DFT results

- Hf2InC MAX phase [P63/mmc]: DFT (LDA) volume 16.8 Å³/atom
- t-Na3SbS4: PBE0 volume 23.6 Å³/atom; vs expt.: volume = 23.39 Å³/atom (diffraction)
- C15 GdFe2: DFT (LDA) E_f -0.03 eV atom⁻¹; vs expt.: formation enthalpy = -34.79 kJ/mol (298 K, solution calorimetry in molten Al)
- marcasite-type RuSb2: LAK lattice parameter along the a axis 6.079 angstrom, b lattice parameter 6.837 angstrom, c 3.275 angstrom; vs expt.: a = 5.951, b = 6.674, c = 3.179 Å (diffraction, on the paper's own axes)
- Y3Ga5O12 garnet: LAK volume 11.9 Å³/atom; vs expt.: volume = 11.55 Å³/atom (diffraction)
- rutile MnF2 [P42/mnm, tetragonal]: optB88-vdW volume 13.2 Å³/atom; vs expt.: volume = 13.10 Å³/atom (diffraction)
- B1 AgCl: r2SCAN, at 300 K with vibrations volume 21.9 Å³/atom; vs expt.: volume = 21.33 Å³/atom (diffraction)
- hexagonal PrNi5 [P6/mmm, hexagonal]: B3LYP E_f -0.33 eV atom⁻¹; vs expt.: formation enthalpy = -0.278 eV/atom (298 K, uses interpolated dissolution enthalpy for Pr, aluminium solution calorimetry)
- Cs2KMnF6 [Fm-3m]: PBE+U E_f -3.00 eV atom⁻¹
- fluorite CdF2: HSEsol T_Debye 333 K; vs expt.: Debye temperature = 328.5 K (fluorite, calorimetric)
- rock-salt BaO [Fm-3m, cubic], at the r²SCAN equilibrium geometry: PBE0 calculated smallest direct gap 4.05 eV; vs expt.: smallest direct gap = 3.98 eV (NaCl type, single crystal, 2 K, direct gap at X point)
- rock-salt TaC [Fm-3m]: HSEsol isotropic modulus of rigidity 256 GPa, polycrystalline elastic modulus E 623 GPa, Poisson's ratio (polycrystalline average) 0.217, elastic tensor component C11 839 GPa, elastic tensor component C12 131 GPa, elastic tensor component C13 131 GPa; vs expt.: shear modulus = 216 GPa (room-temperature experiment of Brown et al. 1966), Young's modulus = 560 GPa, Poisson's ratio = 0.24 (experiment of Brown et al. 1966), C11 = 595 GPa (B1, single crystal, ultrasonics), C12 = 150 GPa (B1, single crystal, neutron data)
- L21 Ni2MnIn: DFT (PBEsol) E_f -0.05 eV atom⁻¹; vs expt.: formation enthalpy = -98 kJ/mol, or -0.254 eV per atom (give or take 0.021, by direct reaction calorimetry)
- L12 ZrRh3 [Pm-3m]: vdW-DF2 bulk modulus B 172 GPa
- orthorhombic BaV2O6·H2O [P212121, orthorhombic]: optB88-vdW lattice parameter along the a axis 7.383 angstrom, b lattice parameter 9.013 angstrom, c 9.787 angstrom
- Li2In2GeS6 [Cc]: revPBE+D3 volume 21.3 Å³/atom; vs expt.: volume = 22.29 Å³/atom (296 K, diffraction)
- L21 Ru2TiSn: HSE06, corrected for spin-orbit coupling E_f -0.84 eV atom⁻¹
- Cr2GeC MAX phase: HSE06+D3 bulk modulus B 137 GPa; vs expt.: bulk modulus = 182 GPa (compression to 50 GPa)
- orthorhombic MgFe2O4 [Imma, orthorhombic]: DFT (r2SCAN) volume 10.3 Å³/atom; vs expt.: MgFe2O4 (P4122): volume = 9.98 Å³/atom (diffraction)
- C15 LuIr2: BLYP lattice parameter along the a axis 7.624 angstrom; vs expt.: a = 7.46 Å (diffraction)
- tetragonal Cu2CoSnS4 [I-42m, tetragonal]: r2SCAN+D3 volume 19.0 Å³/atom; vs expt.: volume = 19.63 Å³/atom (diffraction)
- B19 MoPt: r2SCAN+rVV10 volume 15.0 Å³/atom
- hexagonal LuCo3B2 [P6/mmm, hexagonal]: vdW-DF-cx lattice parameter along the a axis 4.893 angstrom, c 3.003 angstrom; vs expt.: a = 4.959, c = 3.035 Å (diffraction)
- tetragonal CuAs2O4 [P42/mbc, tetragonal]: SCAN volume 14.7 Å³/atom; vs expt.: volume = 14.69 Å³/atom (diffraction)